We ran r2SCAN on magnesium aluminum oxide spinel (Fd3̄m) (remark: without LO-TO splitting) and found that its top optical phonon is 775 cm-1. Measurements on it find a highest zone-centre phonon of 782 cm⁻¹ (cubic spinel, single crystal, Raman spectroscopy).

When KZn2BS3Cl2 (R32) is calculated with PBEsol, the volume is 23.7 Å³/atom.

We ran r2SCAN on Co (Pm-3n) (remark: without LO-TO splitting) and found that its top optical phonon is 379 cm-1.

When Heusler Ru2MnGa (Fm-3m) is calculated with SevenNet-l3i5 (machine-learned potential) (remark: not the ground state), the volume is 13.5 Å³/atom.

When Pt₂SnS₂Se₄ (Cm) is calculated with optB88-vdW, the energy of formation is -0.42 eV/atom.

We ran HSE06 on PtSn₂SSe₅ (P3m1) (under an applied pressure of 4 GPa) and found that its calculated smallest direct gap is 1.593 eV.

We ran MACE-MPA-0 (machine-learned potential) on Co₄IrTi (F4̄3m) and found that its bulk modulus is 209 GPa.

When SrLi₂Se₂ (P3̄m1) is calculated with PBEsol, the mean electron mass is 0.62 m_e.

When Ga₆P₂AsSb₃ (P3m1) is calculated with PBEsol, the calculated band gap is 0.00 eV.

When VTaGe (P4/nmm) is calculated with r2SCAN, the density of states within about 0.2 eV of the Fermi level is 0.559 states/eV per atom, the Drude plasma energy (mean over directions) is 4.024 eV, the Drude plasma energy (in the basal plane) is 4.070 eV, the Drude plasma energy (along c) is 3.931 eV, the resistivity times mean free path, ρλ (mean over directions) is 13.59 10⁻¹⁶ Ω m² and the resistivity times mean free path, ρλ (in the basal plane) is 13.33 10⁻¹⁶ Ω m².

We ran LDA on AgZrNb (I4mm) and found that its density of states within about 0.2 eV of the Fermi level is 0.850 states/eV per atom and its mean Fermi velocity is 3.701 10⁵ m/s.

We ran PBEsol on In₂ScGaN₄ (Cm) (under biaxial strain of +2% in the (100) plane, other dimensions fixed) and found that its energy relative to the unstrained cell is 12.77 meV/atom and its mean in-plane stress, positive in tension is 8.470 GPa.

We ran PBEsol+D3 on ordered AlSe₀.₅S₀.₅ (R3m) and found that its calculated band gap is 1.10 eV.

When ordered Sc₀.₅Al₀.₅N (P4̄m2) (+1% (110) biaxial strain) is calculated with r2SCAN, the strain normal to the (110) plane is -1.401 %.

When HgMg₅O₆ (C2/m) is calculated with r2SCAN, the density is 5.633 g/cm³, the mean distance to the nearest neighbour is 2.067 Å, the lattice constant a is 5.351 Å, the lattice constant b is 9.209 Å, the lattice constant c is 5.331 Å and the β of the conventional cell is 110.2 °.

When Mg₃N₂ (magnesium nitride) (P6₃/mmc) (under biaxial strain of -2.25% in the (0001) plane, other dimensions fixed) is calculated with SG4 (remark: without LO-TO splitting), the top optical phonon is 701 cm-1.

We ran PET-OMat-S+D3(BJ) (machine-learned potential) on GaInSSe₂ (R3m) and found that its elastic constant C44 is 10.22 GPa and its Poisson's ratio (Hill average) is 0.266.

When chalcopyrite InAuTe₂ is calculated with optB88-vdW (remark: without LO-TO splitting), the top optical phonon is 164 cm-1.

When NbHfAs (P4/nmm) is calculated with PBEsol (remark: without LO-TO splitting), the top optical phonon is 284 cm-1.

We ran PBEsol on Mg2Sc2Zn (I4/mmm) (remark: doubtful: it relaxed to a cell whose proportions differ from the given one's by over 8%) and found that its calculated band gap is 0.00 eV.

When Pb₃Sn₃C₄Ge₂ (Cm) is calculated with PBEsol, the longitudinal speed of sound in a polycrystal is 4.134 km/s, the transverse speed of sound in a polycrystal is 2.284 km/s and the elastic Debye temperature is 275.5 K.

When Mo₃Ru₂Nb (Amm2) is calculated with PET-OMAD-S (machine-learned potential), the lowest optical phonon at the zone centre (negative if imaginary) is 58.23 cm⁻¹.

When NbCaO₃ (R3̄c) is calculated with PBEsol, the refractive index at 193 nm is 1.720 and the extinction coefficient at 193 nm is 1.193.

We ran OFR2 on SnCuIn (F4̄3m) and found that its volume is 20.9 Å³/atom.